Experimentally, SnS2 (P-3m1) has an electron affinity of 4.16 eV (single crystal, 300 K, slight surface contamination, possible band bending, XPS and IPES). With HSE03, we obtain for a sheet of 2H-SnS2 (P-3m1) (3 layers) a conduction band minimum below the vacuum level of 5.03 eV.

In experiments on GeSe (Pnma), the electron affinity is 4.27 eV (ionisation energy less the band gap). With HSE06@PBE, we obtain for a two-dimensional (2D) nanosheet of orthorhombic GeSe (3 layers thick) a conduction band minimum below the vacuum level of 3.41 eV.

Calculations on ordered Cd₀.₅Zn₀.₅Te(110) surface (I4̄2d) (4.5 Å thin film) with HSE06@PBE yield a conduction band minimum below the vacuum level of 2.94 eV.

In experiments on TiO2 (phase not stated), the electron affinity is 4.1 eV (from conduction band minimum versus vacuum). With DFT (PBE), we obtain for the (010) surface of brookite TiO2 (Pbca) (9.3 Å film) a conduction band minimum below the vacuum level of 5.29 eV.

Calculations on a two-dimensional (2D) nanosheet of TiSn₂S₆ (C2/m) (1L nanosheet) with DFT-LDA yield a conduction band minimum below the vacuum level of 6.08 eV.

Calculations on a two-dimensional (2D) nanosheet of HfSSe (P3m1) (3 layers thick) with DFT-LDA (remark: doubtful) yield a conduction band minimum below the vacuum level of 5.56 eV.

With revPBE, we obtain for a two-dimensional (2D) nanosheet of ZrSSe (P3̄m1) (4 layers thick) a conduction band minimum below the vacuum level of 5.73 eV.

With HSE06@PBE, we obtain for MgLiP(101̄0) surface (P6̄2m) (17.0 Å thin film) a conduction band minimum below the vacuum level of 3.14 eV.

Calculations on Sc₂GaN₃(010) surface (Immm) (6.7 Å thin film) with DFT (r2SCAN) yield a conduction band minimum below the vacuum level of 2.79 eV.

With DFT (PBEsol), we obtain for ordered Ga₀.₅Al₀.₅N(110) surface (P4/mmm) (6.2 Å thin film) a conduction band minimum below the vacuum level of 3.91 eV.

When SiO2 (phase not stated) is measured, the electron affinity is 0.9 eV. With RPBE, we obtain for a (100)-oriented surface of stishovite (SiO₂) (6.4 Å thin film) a conduction band minimum below the vacuum level of 3.99 eV.

With DFT (PBE), we obtain for CdZn₂SSe₂(010) surface (Cm) (6.1 Å thin film) a conduction band minimum below the vacuum level of 3.95 eV.

With HSE06@PBE, we obtain for LiLa₂TaO₆(010) surface (P2₁/c) (8.6 Å thin film) a conduction band minimum below the vacuum level of 1.55 eV.

With PBE+rVV10L, we obtain for a two-dimensional (2D) nanosheet of AlCl₃ (C2/m) (3 layers thick) a conduction band minimum below the vacuum level of 2.48 eV.

Calculations on InGaSeTe(100) surface (C2) (8.4 Å thin film) with HSE06@PBE yield a conduction band minimum below the vacuum level of 3.87 eV.

With DFT-LDA, we obtain for a two-dimensional (2D) nanosheet of CdI2-type PtSe₂ (1L nanosheet) a conduction band minimum below the vacuum level of 4.62 eV.

In experiments on the (10-10) surface of ZnO (P63mc), the electron affinity is 4.6 eV ((10-10) face). Calculations on the (10-10) surface of wurtzite ZnO (P63mc) (8.4 Å film) with PW91 yield a conduction band minimum below the vacuum level of 4.86 eV.

Calculations on a (110) surface slab of HfSnS₄ (~8 Å thick ({100} of the parent cubic lattice)) with DFT (r2SCAN) yield a conduction band minimum below the vacuum level of 5.21 eV.

Calculations on the (110) surface of cubic KBH4 (F-43m) (11.9 Å film) with DFT (PBE) yield a conduction band minimum below the vacuum level of 1.21 eV.

Calculations on a two-dimensional (2D) nanosheet of WSSe (R3m) (1L nanosheet) with PBE+D3(BJ) (remark: doubtful) yield a conduction band minimum below the vacuum level of 3.23 eV.

With vdW-DF-cx, we obtain for ordered In₀.₅Ga₀.₅Sb(112̄0) surface (P3m1) (6.8 Å thin film) a conduction band minimum below the vacuum level of 4.24 eV.

Calculations on the (010) surface of GeSi2N4 (P21/m) (7.4 Å film) with DFT (PBEsol) yield a conduction band minimum below the vacuum level of 4.80 eV.

With DFT-LDA, we obtain for a two-dimensional (2D) nanosheet of Mo₄Se₅STe₂ (remark: doubtful) a conduction band minimum below the vacuum level of 3.88 eV.

Calculations on a two-dimensional (2D) nanosheet of HfZrN₂Cl₂ (R3m) (1L nanosheet) with PBE+D3(BJ) yield a conduction band minimum below the vacuum level of 4.57 eV.